Simulation summary

With SCAN, we obtain for Ca3Al2Si3O12 in Ia-3d a computed least direct gap of 5.87 eV.
Calculations on lithium strontium aluminum fluoride (LiSAF) with HSE06 yield a computed least direct gap of 9.72 eV. When it is measured, the optical gap is 10.4 eV (optical absorption edge).
Calculations on Na3Li(SO4)2·6H2O in R3c with optB86b-vdW yield a computed least direct gap of 5.28 eV.
With vdW-DF3-opt2, we obtain for CsNbB2O6 in Pmn21 a computed least direct gap of 3.40 eV.
Calculations on half-Heusler HfPtSn with r2SCANh yield a computed least direct gap of 2.66 eV.
With LC-ωPBE, we obtain for lime (calcia) (with r2SCAN cell and atomic positions) a computed least direct gap of 11.34 eV. Experiment gives CaO (Fm-3m) a smallest direct gap of 6.88 eV (NaCl structure, 2 K, at X).
With B3LYP, we obtain for CaMg2Bi2 in P-3m1 a computed least direct gap of 1.44 eV.
Calculations on M-fergusonite samarium orthoniobate with r2SCAN0 (remark: 4f levels left out) yield a computed least direct gap of 6.55 eV. When it is measured, the band gap is 4.95 eV (monoclinic fergusonite, powder, UV-vis diffuse reflectance).
Calculations on TlHgCl3 in Pnma (at the r2SCAN+rVV10 geometry) with HSE06 with spin-orbit coupling yield a computed least direct gap of 3.42 eV. When it is measured, the band gap is 2.74 eV (single crystal, 292 K, optical absorption edge).
Calculations on orthorhombic silver(I) chromate with vdW-DF3-opt2 yield a computed least direct gap of 1.28 eV.
With r2SCAN0, we obtain for karrooite (magnesium dititanate) in Cmcm (with r2SCAN cell and atomic positions) a computed least direct gap of 5.61 eV. As measured, it has a band gap of 3.4 eV (pseudobrookite).
Calculations on tetragonal thallium indium selenide in I4/mcm with SCAN yield a computed least direct gap of 0.95 eV. When it is measured, the smallest direct gap is 1.36 eV (TlSe type, single crystal, forbidden direct transition, extrapolated to zero pressure, optical absorption).
Calculations on ordered GaSn0.5Ge0.5S3 in Fdd2 (at the r2SCAN+rVV10 geometry) with G₀W₀@r2SCAN, plus r2SCAN's shift by spin-orbit coupling yield a computed least direct gap of 2.56 eV.
Calculations on Na2MnGe2Se6 in I4/mcm with optB88-vdW yield a computed least direct gap of 0.97 eV.
With LC-ωPBE, we obtain for Zn3In2S6 in P3m1 (at the r2SCAN+rVV10 geometry) a computed least direct gap of 5.09 eV. In the lab, Zn3In2S6 (P3m1) shows a band gap of 2.8 eV (optical absorption).
Calculations on PbCl2-type ThS2 in Pnma with r2SCAN0 yield a computed least direct gap of 2.75 eV.
Calculations on Rb2AgVS4 in Fddd with AM05 yield a computed least direct gap of 1.49 eV.
With HSE06 with spin-orbit coupling, we obtain for ZnSb2O6 in P42/mnm (on the r2SCAN structure) a computed least direct gap of 2.77 eV. Measurements on it find a band gap of 3.35 eV (powder, UV-vis diffuse reflectance).
Calculations on Pb4(BO3)2(SO4) in P21/c with PBEsol yield a computed least direct gap of 3.08 eV. In the lab, Pb4(BO3)2(SO4) (P21/c) shows a band gap of 4.03 eV (monoclinic).
With HSE06 with spin-orbit coupling, we obtain for tetragonal barium tungsten oxide (with r2SCAN cell and atomic positions) a computed least direct gap of 6.34 eV.
Calculations on Pr2Te4O11 in C2/c (with r2SCAN cell and atomic positions) with DD-r2SCANH (remark: 4f levels left out) yield a computed least direct gap of 5.75 eV.
With HSE06, we obtain for FeAl2O4 in Fd-3m a computed least direct gap of 3.72 eV.
With PBE, we obtain for K3Nb2AsSe11 in Cc a computed least direct gap of 1.23 eV.
With r2SCAN, we obtain for Zn3P2S8 in P-4n2 a computed least direct gap of 2.73 eV. When it is measured, the band gap is 3.12 eV (optical).